Measurements on K (Im-3m) find a = 5.33 Å (bcc). With B3LYP, we obtain for K [Im-3m] a lattice constant a of 5.321 Å. When In2O3 (Ia-3) is measured, a = 10.11 Å (cubic). With HSE06, we obtain for bixbyite indium oxide a lattice constant a of 10.138 Å. In experiments on Pb7Bi4Se13 (C2/m), a = 13.991, b = 4.262, c = 23.432 Å (300 K, on the paper's own axes). Calculations on Pb7Bi4Se13 [C2/m, no. 12] with vdW-DF-cx yield a lattice constant a of 14.049 Å, a cell parameter along the b axis of 4.217 Å, a c lattice constant of 23.506 Å and a β angle of 96.80 degrees. Experiment gives CsSnI3 (Pnma) a = 10.35, b = 4.763, c = 17.684 Å (300 K, diffraction, on the paper's own axes). With MS2, we obtain for cesium tin iodide [Pnma, no. 62] (remark: it relaxed far from the starting structure) a lattice constant a of 8.903 Å, a cell parameter along the b axis of 12.436 Å and a c lattice constant of 8.576 Å. In experiments on ScCo2 (Fd-3m), a = 6.89 Å (diffraction). With PBE+D3, we obtain for C15 ScCo2 a lattice constant a of 6.807 Å. In experiments on LiCrGe2O6 (P21/c), a = 9.792, b = 8.715, c = 5.335 Å (monoclinic pyroxene, low-temperature, 2 K, neutron powder diffraction, on the paper's own axes). Calculations on LiCrGe2O6 pyroxene with r2SCAN+D4 yield a lattice constant a of 9.515 Å, a cell parameter along the b axis of 8.694 Å, a c lattice constant of 5.315 Å and a β angle of 103.02 degrees. With PBE0, we obtain for La3Ni [Pnma, no. 62] a lattice constant a of 7.154 Å, a cell parameter along the b axis of 10.337 Å and a c lattice constant of 6.715 Å. In experiments on BaCuSF (P4/nmm), a = 4.123, c = 9.033 Å. With revTPSS, we obtain for barium copper sulfur fluoride [P4/nmm, no. 129] a lattice constant a of 4.074 Å and a c lattice constant of 9.006 Å. When SrTe (Fm-3m) is measured, a = 6.66 Å (NaCl type, 298 K). With MS2, we obtain for rock-salt strontium telluride a lattice constant a of 6.681 Å. Experiment gives TiO2 (I41/amd) a = 3.782, c = 9.502 Å (anatase). With B3LYP, we obtain for anatase titanium dioxide [I41/amd, no. 141] a lattice constant a of 3.781 Å and a c lattice constant of 9.708 Å. Calculations on Tl2Hg3Te4 [C2/c, no. 15] with HSE06 yield a lattice constant a of 13.134 Å, a cell parameter along the b axis of 7.351 Å, a c lattice constant of 14.395 Å and a β angle of 116.96 degrees. When AlOCl (Pmmn) is measured, a = 3.61, b = 3.62, c = 7.67 Å (diffraction, on the paper's own axes). With r2SCAN, we obtain for aluminum oxychloride [Pmmn, no. 59] a lattice constant a of 3.148 Å, a cell parameter along the b axis of 3.620 Å and a c lattice constant of 8.085 Å.